Simulation summary

Formula, Space group, Case, Theory, ΔH_f [eV/atom], expt.
Zr3Cr2Ga6, Pmmn, -, r²SCAN, -0.50, -
ordered Hf0.5Ti0.5O2, Cmmm, -, r²SCAN, -3.50, "HfTiO4 (orthorhombic alpha-PbO2 type, disordered, Pbcn): formation enthalpy -2034 kJ/mol (powder, 298 K, oxide-melt solution calorimetry with tabulated oxide enthalpies)"
Ho3Fe4Ge4, Immm, -, r²SCAN, -0.53, -
NaBaNb2O6, P4/mmm, -, r²SCAN, -2.93, -
KCl5, P-1, -, rev-vdW-DF2, -0.84, -
Ca3YNi8, R3m, -, r²SCAN, -0.18, -
β-uranium sesquinitride, -, -, r²SCAN, -1.64, "U2N3 (Ia-3): formation enthalpy -169.4 kcal/mol (298 K, dissociation pressure)"
TlNi2S2, I4/mmm, no spin, r²SCAN, -0.39, -